Calculated properties

| crystal | symmetry | system | method | remark | result | lab value |
|---|---|---|---|---|---|---|
| orthorhombic K2SrMgI4Br2 | Cmc2_1 | - | DFT (r2SCAN) | - | net magnetic moment 0.00 μB/atom | - |
| hexagonal ScCu2Ga3 | P6/mmm | - | DFT (r2SCAN) | - | net magnetic moment 0.00 μB/atom | - |
| Dy2Rh2CuBi2 | P-4m2 | - | DFT (PBEsol) | - | formation energy -0.57 eV/atom | - |
| cubic PtGeSe | P2_13 | - | r²SCAN+rVV10 | - | mean electron effective mass 0.67 m_e | - |
| rhombohedral C2Cl6 | R-3 | - | hybrid DFT (HSE06) | - | calculated band gap 6.11 eV | - |
| cubic Ca3Bi2Ti3O12 | Ia-3d | - | hybrid DFT (HSE06) | - | calculated least direct gap 3.91 eV | - |
| triclinic Ti(SCN)2Cl2 | P-1 | - | r²SCAN+D4 | - | lowest optical vibration 25 cm⁻¹; highest vibration at Γ, with the longitudinal shift 2150 cm⁻¹; total width of the hyperbolic ranges 270 cm⁻¹; lowest polar vibration 37 cm⁻¹ | - |
| tetragonal BaMoOsP2 | I-4m2 | - | anisotropic Eliashberg theory in PBEsol | - | superconducting temperature by anisotropic Eliashberg theory 2.1 K | - |
| rhombohedral Sr4Pt4SiP3 | R3 | - | DFT (r2SCAN) | - | net magnetic moment 0.00 μB/atom | - |
| HfVP | I4/mmm | wavelength: 450, thickness: 10 | DFT (PBEsol) | - | chroma C* 1; share of sunlight that a flat surface absorbs 41 %; transmittance of daylight through a film 10 nm thick 18 %; width of the hyperbolic range of photon energy 0.00 eV; contrast of the reflectance between polarisations at 450 nm 4 points | - |
| KCu3Te2 | C2/m | - | r²SCAN+rVV10 | - | net magnetic moment 0.00 μB/atom | - |
| rhombohedral Li3MoF6 | R3 | - | r²SCAN+U | - | volume 10.5 Å³/atom | - |
| SrMgF4 | Cmc21 | - | DFT (r2SCAN) | - | volume 13.3 Å³/atom | SrMgF4 (P21): volume = 13.31 Å³/atom (298 K, diffraction) |
| orthorhombic SrCaGe | Pnma | - | hybrid DFT (HSE06) | - | calculated band gap 0.87 eV | - |
| LuBiMoO6 | Pca21 | - | DFT (r2SCAN) | without LO-TO splitting | highest zone-center phonon frequency 908 cm-1 | - |
| Cs2CaZnF6 | Fm-3m | - | DFT (r2SCAN) | - | net magnetic moment 0.00 μB/atom | - |
| rhombohedral PbGa2Sb2O7 | R32 | - | DFT (r2SCAN) | - | formation energy -1.62 eV/atom | - |
| rhombohedral SrSn2As2 | R-3m | - | HSE06 with spin-orbit coupling | - | narrowing of HSE06's band gap by spin-orbit coupling 0.00 eV | - |
| orthorhombic RbBr3 | Pnnm | - | DFT (r2SCAN) | - | volume 38.5 Å³/atom | - |
| orthorhombic TaI2Cl2 | Immm | - | r²SCAN+D4 | - | net magnetic moment 0.00 μB/atom | - |
| NaBeF3 | P-1 | - | r²SCAN+rVV10 | - | formation energy -3.36 eV/atom | - |
| cubic TiCu2Zn | Fm-3m | - | DFT (r2SCAN) | - | volume 13.1 Å³/atom | - |
| rhombohedral CaTiO3 | R-3 | - | DFT (PBEsol) | - | density 3.78 g/cm³ | CaTiO3 (orthorhombic perovskite, Pnma): density = 4044 kg/m³ |
| Cu6Hg3Sb4S12 | R3 | - | hybrid DFT (HSE06) | - | calculated least direct gap 1.11 eV | - |
| hexagonal BaNdO(BO3) | P-62m | - | DFT (r2SCAN) | - | volume 15.3 Å³/atom | - |
| monoclinic RbBaInAs2 | C2/m | - | the Wannier-Mott model (on r²SCAN's masses and permittivity) | - | radius of the exciton by the Wannier-Mott model 8.1 Å; binding energy of the exciton by the Wannier-Mott model 0.121 eV | - |
| hexagonal Mg6GaAl2 | P-62m | - | DFT (r2SCAN) | - | net magnetic moment 0.00 μB/atom | - |
| rhombohedral TlBa2TeO6 | R-3 | - | DFT (r2SCAN) | - | density 7.38 g/cm³; energy above competing phases 14 meV/atom; cohesive energy 4.53 eV/atom; states at Fermi level 0.13 per eV per atom | - |
| trigonal Ag2CoO2 | P-3m1 | - | DFT (r2SCAN) | - | net magnetic moment 0.03 μB/atom | - |
| tetragonal Na2BaSbH | P4/mbm | - | r²SCAN+rVV10 | - | density 3.77 g/cm³; cohesive energy 2.62 eV/atom | - |
| orthorhombic ScRu2Si2 | Pbcm | - | DFT (r2SCAN) | - | volume 14.6 Å³/atom | - |
| orthorhombic SrPr2Pt3 | Cmcm | - | r²SCAN+rVV10 | 4f moments left out | net magnetic moment 0.00 μB/atom | - |